Computed values

WC gives orthorhombic YPd [Cmcm] a theoretical Eg of 0.00 eV. r2SCAN+rVV10 predicts that monoclinic Fe4B3 [C2/c] (strained +4.5% in shear between [001] and [010]) has a theoretical Eg of 0.00 eV. DFT-r2SCAN gives orthorhombic AgTeS2 [Pmn21] (external pressure of 1 GPa) a theoretical Eg of 0.00 eV. DD-PBE0 predicts that rhombohedral CsBrF6 (cesium hexafluorobromate) [R-3m] (-3% [0001] uniaxial strain) has a theoretical Eg of 7.61 eV. DFT-HSE06 gives orthorhombic Ta3VCo2 [Fmm2] a theoretical Eg of 0.00 eV. In the lab, unstrained HgO (Pnma) shows a band gap of 2.15 eV (300 K). DSH predicts that HgO [P3221] (+1.5% biaxial strain in the (10-10) plane, other dimensions held) has a theoretical Eg of 3.40 eV. TM gives orthorhombic FePtPd3Ir3 [Pmm2] (uud spin arrangement) a theoretical Eg of 0.00 eV. DFT-HSE06 gives tetragonal MgScRhPt [P-42m] a theoretical Eg of 0.00 eV. DFT-HSE06 gives PbMg2ZnTe4 [Pmm2] (on the lattice of HgMg2ZnTe4) a theoretical Eg of 1.30 eV. r2SCAN+rVV10 gives triclinic Sr2Pb4O4BrCl3 [P1] ((001) in-plane biaxial strain of -3%) a theoretical Eg of 2.49 eV. HSEsol+SOC gives tetragonal SrAu2Ga2 [P4/nmm] a theoretical Eg of 0.00 eV. DFT-HSE06 predicts that tetragonal Co4AgRu5 [P4/mmm] (+1% [100] uniaxial strain) has a theoretical Eg of 0.00 eV. Experiment gives Sn (α, Fd-3m) a band gap of 0.0 eV (0 K). DFT-HSE06 predicts that hcp Sn [P63/mmc] has a theoretical Eg of 0.00 eV. PBEsol+SOC gives cubic MnFe7 [Fm-3m] a theoretical Eg of 0.00 eV. When unstrained RuAl (Pm-3m) is measured, the band gap is 0 eV (metallic, no gap). DFT-HSE06 predicts that B2 ruthenium aluminide [Pm-3m] ((110) in-plane biaxial strain of +1.6%, no out-of-plane cell relaxation) has a theoretical Eg of 0.00 eV. r2SCANh gives CsRbSn2O3 [R-3m] (+2.4% shear strain between [1-100] and [0001]) a theoretical Eg of 1.91 eV.